Computed values

C<sub>10</sub>H<sub>8</sub>As<sub>3</sub>O<sub>6</sub>V [No. 5] by HISS → m<sub>e</sub>* 0.91 m_0
LaGa<sub>3</sub> [No. 139] by HSE06 → density of states N(E) averaged over approximately E<sub>F</sub> ± 0.4 eV 0.455 states/eV per atom
RuIn3 [P42/mnm], +0.75% biaxial strain in the (110) plane by r2SCAN → average volume per atom 22.8 Å³ per atom
Rh<sub>5</sub>Co [No. 123] by rMS-RPBEl → magnetic moment 0.00 Bohr magnetons per atom
Ti2N2O [Cmc21] by MS0 → m<sub>e</sub>* 0.96 m_0
SnZnSeTe [No. 160] by r²SCAN+rVV10 → mass per unit volume 5.541 g/cm^3, average nearest-neighbour interatomic distance 2.658 Å, lattice parameter a 4.096 Å, c-axis length 48.34 Å, average distance from the Zn site to its first coordination shell 2.872 Å
NaAlGeSe<sub>4</sub> [No. 82] by PBEsol → orientationally averaged effective hole mass (harmonic average) 1.245 m_0, shear modulus (VRH average) 10.14 GPa, Hill-averaged Young's modulus 26.20 GPa, single-crystal elastic constant C11 42.80 GPa, single-crystal elastic constant C12 10.44 GPa
BaCuPSe<sub>4</sub> [No. 82], at the lattice parameters of BaCuPS<sub>4</sub> by TASK → computed lowest direct bandgap 1.766 eV
CeCoSi<sub>2</sub> [No. 63] by SevenNet-0 (machine-learned potential) → average volume per atom 16.8 Å³ per atom
WFeRu<sub>6</sub> [No. 123], [001], [110] shear strain component = +2.25% by r2SCAN (remark: not the ground state) → density of states N(E) averaged over approximately E<sub>F</sub> ± 0.4 eV 1.101 states/eV per atom, largest local magnetic moment (spin contribution) 2.943 μ_B, strain-induced change in total energy 4.119 meV/atom, shear stress τ 4.291 GPa
LaC<sub>2</sub> [No. 225] by MACE-MPA-0 (machine-learned potential) → average volume per atom 17.5 Å³ per atom [experimental value: LaC2 (I4/mmm): volume = 16.95 Å³/atom (diffraction)]
NiZrO<sub>3</sub> [No. 148] by PBEsol → magnetic moment 0.40 Bohr magnetons per atom
UNi2In [Fm-3m] by MACE-MPA-0 (machine-learned potential) → formation energy per atom -0.10 eV atom⁻¹
C<sub>20</sub>F<sub>14</sub>N<sub>4</sub> [No. 2], P = 3 GPa by rVV10 → average volume per atom 10.8 Å³ per atom
Li2HgSiS2Se2 [Fmm2] by LDA → computed band gap E<sub>g</sub> 1.34 eV
La<sub>2</sub>CdS<sub>4</sub> [No. 227] by PBEsol (remark: doubtful) → orientationally averaged effective hole mass (harmonic average) 0.763 m_0
CoPtNi<sub>3</sub>Al<sub>5</sub> [No. 139] by OFR2 → magnetic moment 0.11 Bohr magnetons per atom
Cr2FeGaN [P4/mmm] by r2SCAN → density of states N(E) averaged over approximately E<sub>F</sub> ± 0.2 eV 0.690 states/eV per atom, electron spin polarization in an energy window around E<sub>F</sub> 13.96 %, shear modulus (VRH average) 58.64 GPa, Hill-averaged Young's modulus 147.2 GPa, single-crystal elastic constant C11 169.1 GPa, single-crystal elastic constant C12 30.21 GPa
Li<sub>4</sub>IrAuIn<sub>2</sub> [No. 187] by r²SCAN+SOC (remark: doubtful) → density of states N(E) averaged over approximately E<sub>F</sub> ± 0.2 eV 0.372 states/eV per atom
AgVO<sub>3</sub> [No. 12], at the lattice parameters of AgTaO<sub>3</sub> by PBE0 → E<sub>onset</sub> (α = 10 μm⁻¹) 4.263 eV, optical reflectance for 589 nm light 15.90 %, RI at 589 nm 2.326, optical extinction coefficient at a wavelength of 589 nm 0.000, RI at 193 nm 2.025, optical extinction coefficient at a wavelength of 193 nm 1.096
rocksaline MgWN<sub>2</sub>, (0001) in-plane biaxial strain of +2%, no out-of-plane cell relaxation by MN12-SX → computed band gap E<sub>g</sub> 1.26 eV
CrMn<sub>3</sub> [No. 221] by r2SCAN → bulk modulus K 298 GPa
TiNb<sub>3</sub>Se<sub>8</sub> [No. 164] by LDA → average volume per atom 20.1 Å³ per atom
Nb<sub>2</sub>VSe<sub>4</sub>Te<sub>2</sub> [No. 156] by r²SCAN+rVV10 → magnetic moment 0.11 Bohr magnetons per atom